DFT results

crystal & symmetry & case & experiment & method & remark & result \\
\hline
BaPbZr₂O₆ & P4/mmm, tetragonal & -4.5% uniaxial strain along [110] & - & GLLB-SC & doubtful & harmonic mean of the directional hole effective masses 1.643 m0 \\
ordered Mg₀.₃₇₅Cd₀.₁₂₅Zn₀.₅O & Pm, monoclinic & -2% uniaxial strain along [001] & - & DFT (PBEsol) & - & harmonic mean of the directional hole effective masses 0.641 m0; energy relative to the unstrained structure 2.318 meV atom⁻¹; uniaxial stress (tension positive) -2.861 GPa \\
ordered Mg₀.₅Zn₀.₅Sc₂O₄ & F-43m, cubic & -2.4% uniaxial strain along [001] & - & GLLB-SC & - & harmonic mean of the directional hole effective masses 1.691 m0 \\
scheelite-type silver pertechnetate & - & +2% uniaxial strain along [001] & - & r²SCAN+SOC & - & harmonic mean of the directional hole effective masses 2.346 m0; energy relative to the unstrained structure 0.469 meV atom⁻¹; uniaxial stress (tension positive) 0.545 GPa \\
KAuBrI & R3m, rhombohedral & at 1.5 GPa & - & DFT (PBE) & - & harmonic mean of the directional hole effective masses 0.328 m0 \\
GeTiO4 & Cmmm & - & - & DFT (PBEsol) & - & harmonic mean of the directional hole effective masses 1.657 m0 \\
TiSiO4 & F-43m & at 6 GPa & - & DFT (PBE) & doubtful & harmonic mean of the directional hole effective masses 1.632 m0 \\
GaAl2As3 & Imm2 & - & - & DFT (PBEsol) & - & harmonic mean of the directional hole effective masses 0.182 m0 \\
Ga₄BAs₅ & R3m, rhombohedral & - & - & LAK & doubtful: the gap is so narrow that the bands may be inverted & harmonic mean of the directional hole effective masses 0.120 m0 \\
SnZnO₂ & P4mm, tetragonal & at 0.5 GPa & - & mBJ & doubtful & harmonic mean of the directional hole effective masses 1.015 m0 \\
Pb2HfTiO6 & I4mm & at 5 GPa & - & optB88-vdW & - & harmonic mean of the directional hole effective masses 0.473 m0 \\
K₂PbGeO₄ & C2, monoclinic & - & - & LAK & - & harmonic mean of the directional hole effective masses 4.499 m0 \\
ordered AlP₀.₅As₀.₂₅Sb₀.₂₅ & Cm, monoclinic & - & - & PBE+D3 & - & harmonic mean of the directional hole effective masses 0.252 m0 \\
Cs3ClBr2 & P-6m2 & - & - & PBEsol+D3(BJ) & doubtful & harmonic mean of the directional hole effective masses 2.422 m0 \\
α-PbO & P4/nmm & +0.75% biaxial strain in the (001) plane & - & rev-vdW-DF2 & doubtful & harmonic mean of the directional hole effective masses 2.590 m0 \\
NaCdHBr₂ & Pmmm, orthorhombic & on the lattice of NaZnHBr2 & - & DFT (PBEsol) & - & harmonic mean of the directional hole effective masses 0.716 m0 \\
cubic aluminium antimonide & - & +3% biaxial strain in the (110) plane, other dimensions held & unstrained AlSb (F-43m): hole mass = 0.4 m_e & mBJ & - & harmonic mean of the directional hole effective masses 0.200 m0 \\
double perovskite LiLa₂RuO₆ & - & -2.25% biaxial strain in the (010) plane & unstrained LiLa2RuO6 (P21/c): ordered moment = 2.2 μB (powder, for Ru, neutron diffraction) & vdW-DF2 & - & harmonic mean of the directional hole effective masses 2.322 m0; maximum atom-resolved spin moment 1.784 Bohr magnetons \\
YSc2GaN4 & R-3m & - & - & WC & - & harmonic mean of the directional hole effective masses 0.575 m0 \\
ordered Sn₀.₂₅Ge₀.₇₅O₂ & Immm, orthorhombic & +1.6% uniaxial strain along [010], other dimensions held & - & DFT (PBEsol) & - & harmonic mean of the directional hole effective masses 1.332 m0; energy relative to the unstrained structure 3.090 meV atom⁻¹; uniaxial stress (tension positive) 6.559 GPa \\
GaAl₂N₃ & P3m1, trigonal & -0.5% biaxial strain in the (0001) plane & - & DFT (PBE) & - & harmonic mean of the directional hole effective masses 0.707 m0; energy relative to the unstrained structure 0.842 meV atom⁻¹; mean in-plane stress (negative in compression) -2.273 GPa \\
smithsonite (ZnCO3) & R-3c & on the lattice of NiCO3 & - & DFT (PBEsol) & - & harmonic mean of the directional hole effective masses 1.607 m0 \\
SbTiNbO₆ & P-1, triclinic & +1% biaxial strain in the (001) plane & - & DFT (PBEsol) & - & harmonic mean of the directional hole effective masses 0.911 m0; energy relative to the unstrained structure 1.352 meV atom⁻¹; mean in-plane stress (negative in compression) 2.057 GPa \\
Hf₃Si₃N₈ & C2, monoclinic & - & - & GLLB-SC & doubtful & harmonic mean of the directional hole effective masses 3.293 m0 \\
Mg4S3Te & Cm & at 4 GPa & - & DFT (PBE) & doubtful & harmonic mean of the directional hole effective masses 0.604 m0 \\
Lu₃CuS₃Te₂ & P-62m, hexagonal & -1.5% biaxial strain in the (10-10) plane & - & PBEsol+D3 & - & harmonic mean of the directional hole effective masses 0.583 m0 \\
CaTi2O5 & Pmmn & at 15 GPa & - & PBE+rVV10L & - & harmonic mean of the directional hole effective masses 1.883 m0 \\
Pb₂SnTiO₆ & P4/mmm, tetragonal & at 6 GPa & - & DFT (PBEsol) & - & harmonic mean of the directional hole effective masses 0.447 m0 \\
LiAgTa₂O₆ & R3, rhombohedral & - & - & r2SCAN meta-GGA & doubtful & harmonic mean of the directional hole effective masses 1.900 m0 \\
BaAl2HfO6 & P4/mmm & at 10 GPa & - & revTPSS & doubtful & harmonic mean of the directional hole effective masses 1.760 m0 \\
ordered MnZr₀.₅Ti₀.₅O₃ & R3, rhombohedral & - & - & DFT-LDA & not the ground state & harmonic mean of the directional hole effective masses 2.054 m0; maximum atom-resolved spin moment 4.701 Bohr magnetons \\
GeSi₂N₄ & Pm, monoclinic & -2% biaxial strain in the (001) plane & - & GFN1-xTB (tight binding) & - & harmonic mean of the directional hole effective masses 1.998 m0; energy relative to the unstrained structure 9.265 meV atom⁻¹; mean in-plane stress (negative in compression) -6.372 GPa \\